Calculated properties

formula & symmetry & expt. & method & result \\
\hline
cubic Ba₄Ag₃Ge₂₀ & Pm3̄n, no. 223 & a = 10.847 Å (clathrate type I, 298 K) & RPBE & unit-cell edge length a 11.129 Å \\
BaTm2CuO5 & Pnma & a = 12.095, b = 5.6, c = 7.06 Å (diffraction, on the paper's own axes) & HSE06+D3 & unit-cell edge length a 11.891 Å; unit-cell parameter b 5.539 Å; unit-cell edge length c 6.959 Å \\